Computed values

scheelite-type RbTcO4 [I41/a] | DFT-HSE06 | computed smallest direct gap: 4.93 eV
gallium telluride (Ga2Te3) [Cc] | DFT-HSE06 | computed smallest direct gap: 1.52 eV
(SF3)(BF4) [P23], treated as non-magnetic | r2SCAN+rVV10 | computed smallest direct gap: 6.15 eV
NiPtS2Cl2 [R-3m] | DFT-HSE06 | computed smallest direct gap: 2.77 eV
beta-MoSi2 [P6_222] | DFT-HSE06 | computed smallest direct gap: 1.11 eV
copper zirconium selenide (Cu4ZrSe4) [R3m] | DFT-HSE06 | computed smallest direct gap: 1.02 eV | D_calc: 5.60 g/cc | ΔE vs. competing phases: 20 meV per atom
KBaTiNbO6 [R3m] | DFT-HSE06 | computed smallest direct gap: 3.72 eV | computed band gap with SOC: 3.70 eV
CuZn2AlTe4 [I-4] | DFT-HSE06 | computed smallest direct gap: 2.04 eV | computed band gap with SOC: 1.79 eV
strontium scandium sulfide (SrSc2S4) [Pnma] | DFT-HSE06 | computed smallest direct gap: 2.32 eV | D_calc: 3.36 g/cc | ΔE vs. competing phases: -35 meV per atom
titanium tantalum oxide (Ti2Ta2O9) [Cmmm] | DFT-HSE06 | computed smallest direct gap: 3.72 eV | D_calc: 6.09 g/cc | ΔE vs. competing phases: 11 meV per atom
indium sulfide (In4S3) [Pnnm] | DFT-HSE06 | computed smallest direct gap: 1.13 eV
magnesium phosphide (MgP4) [P2_1/c] | r2SCAN+rVV10 | computed smallest direct gap: 0.83 eV
TlLuAu2Br6 [P1] | HSEsol | computed smallest direct gap: 3.84 eV | computed band gap with SOC: 3.39 eV | D_calc: 6.01 g/cc | ΔE vs. competing phases: 62 meV per atom
Y5Bi2O6F9 [Cmc2_1] | DFT-HSE06 | computed smallest direct gap: 4.81 eV
Ba4AlTaO8 [P21/c] | DFT-HSE06 | computed smallest direct gap: 5.02 eV | computed band gap with SOC: 5.00 eV
Li2CuVSe2S2 [Cmm2] | DFT-HSE06 | computed smallest direct gap: 2.16 eV
TlPbZrNbO6 [R3m] | DFT-HSE06 | computed smallest direct gap: 3.25 eV | D_calc: 8.16 g/cc | ΔE vs. competing phases: 65 meV per atom
Y3Zr9Pt9Au3Sb16 [R3m] | DFT-HSE06 | computed smallest direct gap: 0.57 eV
cobalt iridium antimonide (CoIrSb6) [Pccm] | DFT-HSE06 | computed smallest direct gap: 0.55 eV | computed band gap with SOC: 0.54 eV
ordered Cd0.5Zn0.5I2 [I4_1cd] | DFT-HSE06 | computed smallest direct gap: 3.50 eV
NbTeI3 [P2/c] | DFT-HSE06 | computed smallest direct gap: 1.27 eV
Ag3HgPO4 [C2] | HSEsol | computed smallest direct gap: 0.59 eV | D_calc: 7.82 g/cc | ΔE vs. competing phases: 23 meV per atom
ErAG (Er3Al5O12) | PBE0 (remark: 4f levels left out) | computed smallest direct gap: 7.22 eV
Pr2O2S [P-3m1] | DFT-HSE06 (remark: 4f levels left out) | computed smallest direct gap: 4.55 eV
CuHgCdInS4 [I-4] | DFT-HSE06 | computed smallest direct gap: 1.10 eV
zinc phosphide (ZnP2) [Pna2_1] | r2SCANh | computed smallest direct gap: 2.55 eV | D_calc: 3.58 g/cc; vs measured: ZnP2 (P43212): smallest direct gap 2.46 eV (at an unstated temperature); ZnP2 (phase not stated): density 3.51 g/cm³
rubidium rhodium sulfide (RbRhS2) [R-3m] | DFT-HSE06 | computed smallest direct gap: 2.38 eV
(NH4)2SiF6 [I4/m] | DFT-HSE06 | computed smallest direct gap: 9.16 eV
iron ruthenium telluride (Fe2RuTe6) [P-31m] | DFT-HSE06 | computed smallest direct gap: 0.76 eV
barium magnesium gallium nitride (BaMg2Ga2N4) [Cm] | DFT-HSE06 | computed smallest direct gap: 3.19 eV | D_calc: 5.29 g/cc | ΔE vs. competing phases: -20 meV per atom
Ba2ReH7 [Fmm2] | DFT-r2SCAN | computed smallest direct gap: 1.93 eV
copper molybdenum oxide (Cu3MoO6) [P1] | r2SCAN+U | computed smallest direct gap: 1.54 eV